In2Ge3Bi2 (Pnnm)
functional: r2SCAN+rVV10
mean atomic volume: 26.9 Å^3/atom

tetragonal intermetallic ScRuZn2 (I4/mmm)
functional: r²SCAN
formation energy from the elements: -0.44 eV per atom

tetragonal intermetallic Zr4NiZn (I422)
functional: r²SCAN
shear modulus μ: 16 GPa
Young modulus: 45 GPa

trigonal barium magnesium antimonide BaMg2Sb2 (P-3m1)
functional: r2SCAN+U
mean atomic volume: 32.6 Å^3/atom
experimental value: volume = 31.92 Å³/atom (diffraction)

Mo2O3 (R-3c)
functional: r²SCAN
formation energy from the elements: -1.87 eV per atom

(10-11) rhombohedral intermetallic Na2ZnIn3 surface (R-3m)
functional: r²SCAN
γ_surf: 0.36 J/m2

cubic scandium gallium oxide Sc3GaO6 (Ia-3)
functional: HSE06
calculated direct gap Eg^dir: 4.43 eV
calculated fundamental gap including spin–orbit effects: 4.42 eV
ρ: 4.39 g/cc
ΔE vs. competing phases: 44 meV atom⁻¹

FeSi-type RuSi (P2_13)
functional: r²SCAN
r2SCAN high-frequency relative permittivity: 34.87